Computed values

Q: What does CAM-B3LYP give for CaAt2 (space group P-3m1) (+1% biaxial strain in the (0001) plane)?
A: The calculated electronic band gap is 6.5 eV.

Task: estimate the DFT (r2SCAN) result for beta-Al2TiO5 (space group Cmcm).
Answer: calculated electronic band gap 3.5 eV

Task: estimate the vdW-DF2 result for C14H9I (space group Pnma) (at 6 GPa).
Answer: cell volume per atom 10 Å³ per atom
Measurements on C14H9I (Pnma) at ambient pressure find a volume of 11.48 Å³/atom (293 K, diffraction).

Task: estimate the B3LYP result for GeSi5 (space group P3m1) (+2.4% uniaxial strain along [11-20]).
Answer: calculated Eg^dir 1.731 eV

Task: estimate the hybrid DFT (HSE06) result for MgCdHg2Se4 (space group I-42m) (+3% biaxial strain in the (110) plane).
Answer: cell volume per atom 30 Å³ per atom

Q: What does DFT-LDA give for AgCdPS4 (space group I-4)?
A: The hole conductivity effective mass (directional harmonic mean) is 0.745 m_e, the G_VRH is 13.39 GPa, the VRH Young's modulus is 36.32 GPa, the elastic stiffness coefficient c11 is 54.40 GPa and the elastic stiffness coefficient c12 is 27.77 GPa.

Task: estimate the hybrid DFT (HSE06) result for Cu2CdGeS2Se2 (space group C2).
Answer: calculated Eg^dir 1.298 eV

Task: estimate the hybrid DFT (HSE06) result for BaLaPSe (space group R3m).
Answer: calculated Eg^dir 1.621 eV and hole conductivity effective mass (directional harmonic mean) 0.545 m_e

Task: estimate the MACE-MPA-0 (machine-learned potential) result for PbGeSeO6 (space group P312) (-0.75% uniaxial strain along [0001]).
Answer: cell volume per atom 13 Å³ per atom

Task: estimate the r2SCAN-L result for TeSe (space group P1) (remark: doubtful: it relaxed to a cell whose proportions differ from the given one's by over 8%).
Answer: cell volume per atom 32 Å³ per atom

Q: What does DFT (PBEsol) give for MgNi8 (space group I4/mmm)?
A: The total magnetic moment per atom is 0.4 μB per atom.

Q: What does DFT (r2SCAN) give for K3SiTe3 (space group C2/m)?
A: The formation energy from the elements is -1.0 eV per atom.

Q: What does PET-OMAD-S (machine-learned potential) give for Ti3TaNb2GeSi2 (space group Imm2)?
A: The G_VRH is 77.30 GPa, the VRH Young's modulus is 200.3 GPa, the highest zone-center phonon frequency of the computed cell is 411.0 1/cm, the total-energy difference E − E(ordered Amm2) is 0.280 meV/atom, the polycrystalline Poisson's ratio ν (Hill average) is 0.296 and the longitudinal acoustic velocity (polycrystalline average) is 5.961 km s⁻¹.

Task: estimate the OFR2 result for B2 IrAl (space group Pm-3m) (+1.5% uniaxial strain along [001], other dimensions held) (remark: doubtful).
Answer: average Fermi velocity 4.052 10⁵ m/s

Task: estimate the DFT (r2SCAN) result for Ni8AuInSn2 (space group P3m1) (at 16 GPa).
Answer: cell volume per atom 12 Å³ per atom

Q: What does optB88-vdW give for Pb2ZrO2Se2 (space group I4/mmm) (+3% uniaxial strain along [110])?
A: The hole conductivity effective mass (directional harmonic mean) is 0.278 m_e.

Task: estimate the r2SCAN+rVV10 result for C16H8Br2As2O2 (space group P21/c) (remark: doubtful: the cells may differ in a second way, such as a distortion that only some of them made, so their differences needn't come from the stated change).
Answer: cell volume per atom 12 Å³ per atom

Q: What does DFT (PBEsol) give for Mg5Ag6Cd (space group Immm)?
A: The cell volume per atom is 18 Å³ per atom.

Q: What does DFT (r2SCAN) give for TaSn2 (space group P6222)?
A: The ρ_calc is 11.27 g cm⁻³, the average nearest-neighbor distance is 2.916 Å, the lattice constant a is 5.366 Å, the lattice parameter c is 7.416 Å and the minimum nearest-neighbour distance for Sn is 2.916 Å.

Task: estimate the DD-RSH-CAM result for Li8SnGeO8 (space group Amm2).
Answer: calculated electronic band gap 7.1 eV

Task: estimate the DFT (r2SCAN) result for ScTi5Fe4Cu2 (space group I4/mmm).
Answer: formation energy from the elements -0.1 eV per atom

Q: What does WC give for TiPtGe (space group P-43m)?
A: The average DOS within approximately ±0.4 eV of the Fermi level is 0.608 states/eV per atom.

Q: What does DFT-LDA give for C4H8I4Sn (space group P-421c) (at 3 GPa)?
A: The cell volume per atom is 15 Å³ per atom.
When C4H8I4Sn (P-421c) at ambient pressure is measured, the volume is 19.25 Å³/atom (298 K, diffraction).

Task: estimate the PET-OMat-S (machine-learned potential) result for Zr3CoSi3 (space group C2/m).
Answer: formation energy from the elements -0.9 eV per atom